compound, space group, case, experimental value, method, result
1T-SnSe2, P-3m1, +1% biaxial strain in the (0001) plane, "unstrained SnSe2 (hexagonal layered, P-3m1): a = 3.81, c = 6.133 Å (powder X-ray diffraction); unstrained SnSe2 (trigonal, P-3m1): density 6.01 g/cm³", PBE+D3(BJ), unit-cell parameter a 3.873 Å; unit-cell parameter c 5.928 Å; density 5.966 g/cm3; mean nearest-neighbor separation 2.737 Å; minimum distance from Sn to its nearest neighbors 2.737 Å; largest Sn–ligand distance in the first coordination shell 2.737 Å
chromium(VI) oxide, "Ama2, #40", -0.8% biaxial strain in the (010) plane, "CrO3 (Ama2): a = 5.743, b = 8.557, c = 4.789 Å (diffraction, on the paper's own axes); unstrained CrO3 (Ama2): density 2.8 g/cm³", PBE+D3(BJ), unit-cell parameter a 5.703 Å; unit cell dimension b 8.545 Å; unit-cell parameter c 4.744 Å; density 2.873 g/cm3; mean nearest-neighbor separation 1.625 Å; minimum distance from Cr to its nearest neighbors 1.581 Å
wurtzite cuprous chloride, -, +1% biaxial strain in the (0001) plane, "unstrained CuCl (P63mc): a = 3.91, c = 6.42 Å (high-temperature form, above 412 C); unstrained CuCl (γ, zincblende, F-43m): density 4.14 g/cm³", PBE, unit-cell parameter a 3.869 Å; unit-cell parameter c 6.277 Å; density 4.041 g/cm3; mean nearest-neighbor separation 2.357 Å; minimum distance from Cu to its nearest neighbors 2.357 Å; largest Cu–ligand distance in the first coordination shell 2.366 Å
Sc2Ga2Al3N7, Cm, -1.2% biaxial strain in the (001) plane, -, PBEsol, unit-cell parameter a 9.270 Å; unit cell dimension b 4.250 Å; unit-cell parameter c 6.750 Å; density 5.159 g/cm3; mean nearest-neighbor separation 2.018 Å; minimum distance from Sc to its nearest neighbors 2.125 Å
AlCdClS2, "P2/m, #10", -, -, r2SCAN, unit-cell parameter a 4.332 Å; unit cell dimension b 3.450 Å; unit-cell parameter c 7.794 Å; density 3.464 g/cm3; mean nearest-neighbor separation 2.444 Å; β angle of the conventional unit cell 100.5 deg
stannous oxide, "Cmc2_1, #36", at 6 GPa, "SnO (Cmc21): a = 5, b = 5.72, c = 11.12 Å (diffraction, on the paper's own axes); SnO (tetragonal, PbO (red) type, P4/nmm) at ambient pressure: density 6.25 g/cm³", PBE+D3(BJ), unit-cell parameter a 4.566 Å; unit cell dimension b 4.867 Å; unit-cell parameter c 11.12 Å; density 7.239 g/cm3; mean nearest-neighbor separation 2.153 Å; minimum distance from O to its nearest neighbors 2.152 Å
ordered PdGe0.5Si0.5, "Pmc2_1, #26", +2% uniaxial strain along [001], -, PBEsol, unit-cell parameter a 3.455 Å; unit cell dimension b 6.157 Å; unit-cell parameter c 5.732 Å; density 8.539 g/cm3; mean nearest-neighbor separation 2.461 Å; minimum distance from Pd to its nearest neighbors 2.431 Å
GeNiPtSi, "Pmn2_1, #31", +2.4% biaxial strain in the (100) plane, -, PBE, unit-cell parameter a 3.462 Å; unit cell dimension b 5.643 Å; unit-cell parameter c 6.118 Å; density 9.851 g/cm3; mean nearest-neighbor separation 2.408 Å; minimum distance from Ni to its nearest neighbors 2.449 Å
GeBiSbTe4, I-4m2, -, -, PBE, unit-cell parameter a 6.184 Å; unit-cell parameter c 12.15 Å; density 6.530 g/cm3; mean nearest-neighbor separation 3.050 Å
NdO3Y, "P3m1, #156", at 4 GPa, -, PBE, unit-cell parameter a 3.714 Å; unit-cell parameter c 5.909 Å; density 6.614 g/cm3; mean nearest-neighbor separation 2.307 Å; minimum distance from Y to its nearest neighbors 2.210 Å; largest Y–ligand distance in the first coordination shell 2.268 Å
AgGeY, "P-62m, #189", -, -, r2SCAN, unit-cell parameter a 7.141 Å; unit-cell parameter c 4.210 Å; density 7.218 g/cm3; mean nearest-neighbor separation 2.808 Å
ordered HgS0.5Se0.5, "P-4m2, #115", +1% biaxial strain in the (001) plane, -, PBE, unit-cell parameter a 4.381 Å; unit-cell parameter c 6.051 Å; density 7.326 g/cm3; mean nearest-neighbor separation 2.642 Å; minimum distance from Hg to its nearest neighbors 2.621 Å; largest Hg–ligand distance in the first coordination shell 2.704 Å